BaAuSn in P63/mmc / r²SCAN+SOC / calculated E$_{gap}$ 0.00 eV
Cu$_{2}$MgO$_{4}$ in Imma, neutral copper monovacancy (6-fold site), 28-atom cell, μ$_{i}$ = μ$_{i}$(pure element) / PBEsol / energy of formation 4.42 eV
cubic perovskite potassium vanadium trifluoride, rubidium on the potassium site, 1-in-8 replacement / r2SCAN (remark: not the ground state) / unit-cell edge length a 4.133 Å / average distance from the dopant site to its 12 nearest neighbors 2.959 Å / volumetric strain based on volume per atom 0.443 %
VIn$_{2}$O$_{5}$ in Cmcm, (001) slab, 15.4 Å thin film / HISS / maximum atom-resolved spin moment 0.860 Bohr magnetons
Ba3Al2GeSi in Imm2, (010) surface, 12.5 Å film / LDA / density of states within about 0.2 eV of the Fermi energy 0.590 states/eV per atom
Zn$_{3}$AuPt$_{2}$ in P4/mmm / PET-OMat-S (machine-learned potential) / atomic volume 15.2 Å³ per atom
PtIr$_{5}$ in Cmmm / MS0 / density of states within about 0.2 eV of the Fermi energy 0.961 states/eV per atom
La2AgCu3As4 in P-4m2, neutral O interstitial, 30-atom cell / HISS / density of states within about 0.4 eV of the Fermi energy 0.123 states/eV per atom
Pd$_{3}$PtSr$_{2}$ in R-3m, gallium on the platinum site, 1-in-4 replacement / BEEF-vdW (remark: doubtful: it includes the strain energy of another functional's geometry) / substitution energy E$_{sub}$ 0.04 eV
Y$_{8}$Te in P-62m, neutral yttrium monovacancy (13-fold site), Y-rich limit, 27-atom supercell / r2SCAN / energy of formation 2.22 eV
Al$_{4}$Cu$_{5}$Ni in Cm / PBEsol / density of states within about 0.4 eV of the Fermi energy 0.317 states/eV per atom
MgCd3ZnTe5 in Cm / PBE0@PBE / calculated max. energy gap near E$_{F}$ 2.293 eV / calculated HOMO-LUMO gap 2.293 eV
CrZr$_{2}$N$_{3}$ in Immm, (010) slab, 9.0 Å thin film / HSE06 (remark: doubtful: it includes the strain energy of another functional's geometry) / surface energy γ 1.15 J/m2
Ag$_{8}$Ge, thin (100)-oriented layer, ~9 Å thick, outermost Ag replaced by Li / PBEsol / workfunction 3.06 eV
AgHf, thin (001)-oriented layer, ≈13-Å-thick layer / HSE06 / calculated E$_{gap}$ 0.00 eV
Pd$_{4}$Sr$_{3}$Sb$_{4}$ in Pmmm, neutral palladium-on-antimony antisite (10-fold site), 33-atom cell, μ$_{i}$ = μ$_{i}$(pure element) / PBEsol / energy of formation 1.62 eV
Al$_{4}$NiIr$_{3}$Y$_{2}$ in P-4m2, neutral nickel interstitial, calculated in a cell of 30 atoms / r2SCAN / maximum host-atom displacement 0.382 Å
CrHgF$_{6}$ in R-3, neutral chromium monovacancy, 32-atom cell, μ$_{i}$ = μ$_{i}$(pure element) / r²SCAN+rVV10 / energy of formation 14.35 eV
Ga$_{2}$ZnCu$_{9}$ in P4/mmm, neutral zinc-on-copper antisite (site 3 of 4), calculated in a cell of 48 atoms / GAM / density of states within about 0.4 eV of the Fermi energy 0.266 states/eV per atom
Pd3Se2 in Cmcm / HSE06 / calculated E$_{gap}$ 0.00 eV
AgCa$_{2}$ in I4/mmm, (100) slab, 5.5 Å thin film / r²SCAN+SOC (remark: doubtful: it includes the strain energy of another functional's geometry) / surface energy γ 0.75 J/m2
PdZrSi in Pnma, nickel on the silicon site, 1-in-8 replacement / r2SCAN / unit-cell edge length a 6.617 Å / unit-cell parameter b 3.876 Å / unit-cell parameter c 7.653 Å / average distance from the dopant site to its 9 nearest neighbors 2.652 Å / volumetric strain based on volume per atom -0.336 %
CaIrO3 in Cmcm, (110) surface, 6.0 Å film / PBEsol / mean nearest-neighbour (NN) spacing 1.966 Å / slab thickness between the outermost nuclei 5.262 Å / minimum nearest-neighbour distance 1.826 Å
Sb2SeTe2 in P-1, neutral Sb-on-Te antisite (site 1 of 3), 30-atom cell / AK13 / calculated max. energy gap near E$_{F}$ 0.441 eV / calculated HOMO-LUMO gap 0.000 eV; vs measured: undoped Sb2SeTe2 (R-3m): band gap 0.34 eV (296 K, optical transmission)